When Y4Hf3ZrPb4 intermetallic in C2/m is calculated with r2SCAN, the volume is 27 Å³ per atom.
We ran LDA on niobium titanium boride (NbTiB4) in P6/mmm (on the lattice of ZrTiB4) and found that its density of states within about 0.2 eV of the Fermi level is 0.267 states/eV per atom.
When SnGe6Si in P3m1 (at 1.5 GPa) is calculated with revTPSS, the volume is 24 Å³ per atom.
We ran PBEsol on calcium tungsten oxide (CaWO4) in I41/a and found that its shear modulus (Hill average) is 28.73 GPa, its Young's modulus (Hill average) is 77.13 GPa, its elastic constant C11 is 142.8 GPa, its elastic constant C12 is 70.64 GPa and its elastic constant C13 is 45.94 GPa. As measured, CaWO4 (I41/a) has a shear modulus of 37 GPa, a Young's modulus of 96 GPa, a C11 of 143 GPa (single crystal, 293 K), a C12 of 63.501 GPa (single crystal) and a C13 of 56.17 GPa (300 K, ultrasound velocities).
We ran LDA (VWN) on Mg5Ag intermetallic in R32 and found that its density of states within about 0.2 eV of the Fermi level is 0.303 states/eV per atom.
When Al3Ga3P4As2 in P3m1 is calculated with PBEsol, the formation energy is -0.4 eV per atom.
We ran LAK on Y4AsBiSb2 in Cmmm and found that its density of states within about 0.4 eV of the Fermi level is 0.138 states/eV per atom.
When Ga2AlBP4 in I-42m is calculated with r²SCAN+SOC (remark: doubtful: it includes the strain energy of another functional's geometry), the formation energy is -0.5 eV per atom.
We ran HSE06+BSE on BaZrAsPO8 in Cm (-2.4% biaxial strain in the (001) plane) and found that its binding energy of the lowest direct exciton is 1.207 eV, its energy of the lowest bright exciton is 5.016 eV and its refractive index at 589 nm with excitons is 1.849.
We ran PBE0 on LiFeF4 in Cmmm (remark: doubtful: the result may have an error that comes from the set-up or the analysis) and found that its largest spin moment on one atom is 4.224 μB.
When barium cadmium tungsten oxide (Ba2CdWO6) in I4/m (at 6 GPa) is calculated with HSE06, the calculated band gap is 4.6 eV.
We ran r2SCAN on GeO2 in C2/c and found that its mean distance from Ge to its 4 nearest neighbours is 1.745 Å.
When magnesium cadmium telluride (Mg2Cd3Te5) in R-3m is calculated with r²SCAN+SOC, the volume is 27 Å³ per atom.
When magnesium arsenide (MgAs2) in I4122 is calculated with AM05, the calculated smallest direct gap is 0.962 eV.
When niobium boride (NbB) in Pnma is calculated with BEEF-vdW, the volume is 11 Å³ per atom. In experiments on NbB (Cmcm), the volume is 11.39 Å³/atom (diffraction).
When Pt2AuIn intermetallic in P4/mmm is calculated with MACE-MPA-0 (machine-learned potential), the formation energy is -0.3 eV per atom.
When B3P2Sb in Imm2 is calculated with GLLB-SC, the calculated smallest direct gap is 1.120 eV.
When ZrMoS3Te in P3m1 (at 4 GPa) is calculated with rVV10 (remark: without LO-TO splitting), the highest zone-center phonon frequency is 423 cm⁻¹.
When D022-Mn3Ga in I4/mmm (+2% uniaxial strain along [001]) is calculated with PET-OMat-S (machine-learned potential), the lowest optical phonon at the zone centre (negative if imaginary) is 185.2 cm⁻¹.
When GaTaO4 in Pnc2 is calculated with HSE06, the density is 8.197 g/cm³, the mean distance to the nearest neighbour is 1.926 Å, the lattice constant a is 4.936 Å, the lattice constant b is 4.634 Å, the lattice constant c is 5.574 Å and the mean distance from the Ga site to its 6 nearest neighbours is 2.001 Å.
We ran MS-PBEl on NbCdGa2 in P4/mmm and found that its volume is 17 Å³ per atom.
We ran SevenNet-0 (machine-learned potential) on Zr2GaSb3 in P-4m2 (+2.4% shear strain between [100] and [001]) and found that its lowest optical phonon at the zone centre (negative if imaginary) is 42.47 cm⁻¹.
We ran PBEsol on SrSnTeO6 in P312 and found that its long-wavelength refractive index (mean over directions) is 1.877 and its birefringence (extraordinary less ordinary index) is -0.187.
When In5GaN5As in P3m1 is calculated with PBEsol, the lowest optical phonon at the zone centre (negative if imaginary) is 24.14 cm⁻¹.